{"compound": "tetragonal KSrBi", "space_group": "P4/nmm", "method": "r2SCAN+rVV10", "static dielectric constant κ": 17.9}
{"compound": "monoclinic lithium nickelate", "space_group": "P2_1/c", "method": "r2SCAN+U", "enthalpy of formation [eV per atom]": -1.49, "expt.": "LiNiO2 (R-3m): formation enthalpy -593.2 kJ/mol (powder, 298 K, high-temperature oxide melt drop solution calorimetry)"}
{"compound": "trigonal indium zinc sulfide", "space_group": "P3m1", "method": "r2SCAN+rVV10, averaged at 300 K", "average effective mass of holes [m_0]": 0.81}
{"compound": "BeCN2", "space_group": "Cmc21", "method": "HSE", "theoretical bandgap [eV]": 1.97}
{"compound": "spinel ZnSc2S4", "method": "HSE", "theoretical minimum vertical gap between the valence and conduction bands [eV]": 1.54, "expt.": "optical gap 2.1 eV (spinel, optical absorption)"}
{"compound": "tetragonal CuAlP4", "space_group": "P4_3", "method": "r²SCAN", "enthalpy of formation [eV per atom]": -0.34}
{"compound": "triclinic Sr3Ru(CN)4", "space_group": "P-1", "method": "r2SCAN+rVV10", "enthalpy of formation [eV per atom]": -0.64}
{"compound": "orthorhombic antimony(III) oxychloride", "space_group": "Pnma", "method": "r2SCAN+D4", "energy above the lowest-energy combination of other phases [meV atom⁻¹]": 34}
{"compound": "BaSbI", "space_group": "P4/nmm", "method": "r2SCAN+rVV10", "net magnetization [μB per atom]": 0.00}
{"compound": "cubic Tl3Sb", "space_group": "Fm-3m", "method": "r²SCAN", "net magnetization [μB per atom]": 0.00}
{"compound": "CsCl-type ScIr", "method": "r²SCAN", "mass per unit volume [g/cm3]": 11.86, "D(EF) [per eV per atom]": 0.19}
{"compound": "monoclinic NH4BiI4", "space_group": "C2", "method": "HSE06+D3", "theoretical bandgap [eV]": 2.25}